Calculations on manganese phosphorus trisulfide (C2/m) with r2SCANh yield a μ_spin(Mn) of 4.44 μB. When MnPS3 (C2/m) is measured, the ordered moment is 4.43 μB (for Mn, by neutron diffraction).

With MS2, we obtain for D8₈ Mn5Si3 a μ_spin(Mn) of 3.14 μB. Measurements on it find an ordered moment of 2.3 μB (for Mn, the largest of the sites' moments).

With DFT-r2SCAN, we obtain for half-Heusler MnPtSn (F-43m) a μ_spin(Mn) of 4.10 μB. In experiments on it, the ordered moment is 3.52 μB (cubic half-Heusler, for Mn, 2 K, powder neutron diffraction).

With HSE06+D3, we obtain for manganese germanium diphosphide chalcopyrite (remark: D3 may have made this false) a μ_spin(Mn) of 4.12 μB.

Calculations on pyrite-type manganese ditelluride with DFT-HSE06 yield a μ_spin(Mn) of 4.54 μB. In the lab, MnTe2 (Pa-3) shows an ordered moment of 4.28 μB (for Mn, 4 K, neutron diffraction).

With DFT-HSE06, we obtain for orthopyroxene-type manganese metagermanate a μ_spin(Mn) of 4.22 μB. In the lab, it shows an ordered moment of 4.37 μB (orthorhombic, for Mn, 1.1 K, Mn I site).

With PBE+U, we obtain for β-manganese sulfide (F-43m) a μ_spin(Mn) of 4.33 μB. In experiments on it, the ordered moment is 5 μB (β, zinc blende, for Mn).

With r2SCAN+D3, we obtain for marokite (CaMn2O4) a μ_spin(Mn) of 3.18 μB. Experiment gives CaMn2O4 (Pbcm) an ordered moment of 3.6 μB (orthorhombic, for Mn, 4.2 K).

Calculations on cubic perovskite potassium manganese fluoride with DFT-r2SCAN yield a μ_spin(Mn) of 4.20 μB. When it is measured, the ordered moment is 5 μB (perovskite, for Mn).

Calculations on barium manganese arsenide (I4/mmm) with r2SCAN+D3 yield a μ_spin(Mn) of 3.90 μB. Measurements on it find an ordered moment of 3.88 μB (for Mn, at 10 K, by neutron diffraction, on a powder).

With BLYP, we obtain for lutetium manganite (P63cm) a μ_spin(Mn) of 3.06 μB. As measured, LuMnO3 (P63cm) has an ordered moment of 3.3 μB (for Mn, 10 K, neutron powder diffraction).

Calculations on the ruthenium manganese germanide Ru2MnGe (Fm-3m) with revPBE+D3 yield a μ_spin(Mn) of 2.97 μB. When it is measured, the ordered moment is 3.8 μB (for Mn, neutron diffraction).

Calculations on lithiophilite (lithium manganese phosphate) with BLYP yield a μ_spin(Mn) of 4.15 μB. In experiments on it, the ordered moment is 4.29 μB (for Mn).

Calculations on Pb2MnO4 (P-421c) with PBE+D3 yield a μ_spin(Mn) of 2.33 μB.

Calculations on MnSO4 (Cmcm) with PBE+D3 (remark: D3 may have made this false) yield a μ_spin(Mn) of 4.11 μB. In the lab, it shows an ordered moment of 4.8 μB (for Mn, 4.2 K, neutron powder diffraction).

With revPBE+D3, we obtain for Mn3Sn intermetallic (P63/mmc) a μ_spin(Mn) of 2.47 μB. Measurements on Mn3Sn (P63/mmc) find an ordered moment of 3 μB (hexagonal, AB-stacked breathing kagome, for Mn, neutron diffraction).